DFT results

Within HSE, manganese molybdate (I4₁/a) is found to have a frequency of the strongest infrared line in HSE06 of 770 cm⁻¹, a strength of the strongest infrared line in HSE06 of 2733 km/mol per formula unit, a strength per volume of all the infrared lines in HSE06 of 78.80 km/mol per Å³, a share of the strongest infrared line in the strength of all, in HSE06 of 50 % and a highest vibration at Γ, without the longitudinal shift, in HSE06 of 899 cm⁻¹. When MnMoO4 (C2/m) is measured, the highest zone-centre phonon is 944 cm⁻¹ (powder, Raman spectroscopy). Ba5La3Zn3TaO15 (P63mc) was studied in r²SCAN, where its bulk modulus equals 100 GPa. Within r²SCAN, Ga₇AsN₆ (R3) is found to have a bulk modulus of 165 GPa. Al₂SiTe (I4̄2d) was studied in HSE06+D3, where its electronic permittivity equals 9.38, its lowest optical vibration at Γ equals 75 cm⁻¹ and its highest vibration at Γ, with the longitudinal shift equals 511 cm⁻¹.